First-principles data

| Crystal | Symmetry | System | Functional | Volume per atom [Å3/atom] | experiment |
|---|---|---|---|---|---|
| Ti3FeCo8 | P6_3mc, no. 186 | - | PBE | 12.1 | - |
| CrFeCoSi | F-43m, no. 216 | at 5 GPa | MACE-MPA-0 (machine-learned potential) | 10.7 | - |
| ordered KCl0.8I0.2 | P4/mmm, no. 123 | - | PBE | 34.6 | - |
| HfV4C3 | P6_3/mmc, no. 194 | at 5 GPa | PET-MAD-S 1.6 (machine-learned potential) | 10.9 | - |
| BiSb3Se4Te2 | Pm, no. 6 | +1.6% biaxial strain in the (001) plane | PBE+D3 | 29.8 | - |
| ordered SrHf0.5Zr0.5O3 | I4/m, no. 87 | -1.5% biaxial strain in the (001) plane | CHGNet 0.3.0 (machine-learned potential) | 13.8 | - |
| ordered MoS0.75Te1.25 | Cm, no. 8 | -1.5% uniaxial strain along [100] | rev-vdW-DF2 | 22.3 | - |
| Co2Ni3Cu2 | R3m | -1% biaxial strain in the (0001) plane | EAM (force field) | 11.1 | - |
| CeGa3B3 | R3m, no. 160 | - | PBEsol | 16.9 | - |
| ordered SnSe0.5Te1.5 | P3m1, no. 156 | - | optB88-vdW | 33.0 | - |
| PtNiAl3 | P3m1, no. 156 | - | r2SCAN | 14.8 | - |
| SiSe2 | I-42d | - | PBE | 27.5 | SiSe2 (Ibam): volume 28.28 Å³/atom (diffraction) |